r2SCAN meta-GGA predicts that CaRhNiPb2 in I-4m2 has an electronic DOS in a window of about ±0.2 eV centered on the Fermi energy of 0.660 states/eV per atom.

DFT (PBEsol) gives AlCo₃Pt₂ in P2/m (keeping the FeCo₃Pt₂ lattice) an electronic DOS in a window of about ±0.2 eV centered on the Fermi energy of 1.260 states/eV per atom, a spin polarisation in the vicinity of the Fermi level of -47.98 % and a highest spin moment of any atom of 1.263 μB.

HISS gives Ti₃Cu₄ in I4/mmm (-0.5% axial strain in the [001] direction) an electronic DOS in a window of about ±0.2 eV centered on the Fermi energy of 0.305 states/eV per atom, a spin polarisation in the vicinity of the Fermi level of 4.79 %, a highest spin moment of any atom of 0.689 μB, a strain energy of 0.168 meV/atom and a uniaxial stress (tension positive) of -0.741 GPa. In the lab, unstrained Ti3Cu4 (I4/mmm) shows an ordered moment of 0.17 μB (single crystal, for Ti, 5 K, single-crystal neutron diffraction).

BEEF-vdW predicts that Pd₃TeSe₅ in P3m1 has an electronic DOS in a window of about ±0.2 eV centered on the Fermi energy of 0.476 states/eV per atom.

PBEsol+SOC gives MnSnAl in P4₂/mmc (keeping the MnGaAl lattice) an electronic DOS in a window of about ±0.2 eV centered on the Fermi energy of 0.603 states/eV per atom, a highest spin moment of any atom of 1.282 μB and a highest atom-resolved orbital moment mL in absolute value of 0.015 μB.

DFT-LDA predicts that SrScSb in I4/mmm has an electronic DOS in a window of about ±0.2 eV centered on the Fermi energy of 1.319 states/eV per atom.

DFT (PBEsol) gives fluorite-type PtSn₂ (-1% (111) biaxial strain) an electronic DOS in a window of about ±0.2 eV centered on the Fermi energy of 0.348 states/eV per atom, a mean carrier speed at the Fermi energy of 8.634 10⁵ m/s, a strain energy of 1.750 meV/atom and an average in-plane normal stress (+ tensile, − compressive) of -1.151 GPa.

DFT (PBEsol) predicts that AgZnSn in F-43m has an electronic DOS in a window of about ±0.2 eV centered on the Fermi energy of 0.345 states/eV per atom, a mean carrier speed at the Fermi energy of 11.49 10⁵ m/s, a modulus of rigidity (Hill average) of 11.11 GPa, a Young's modulus E in the Hill approximation of 31.67 GPa, an elastic stiffness c11 of 77.83 GPa and an elastic stiffness c12 of 67.17 GPa.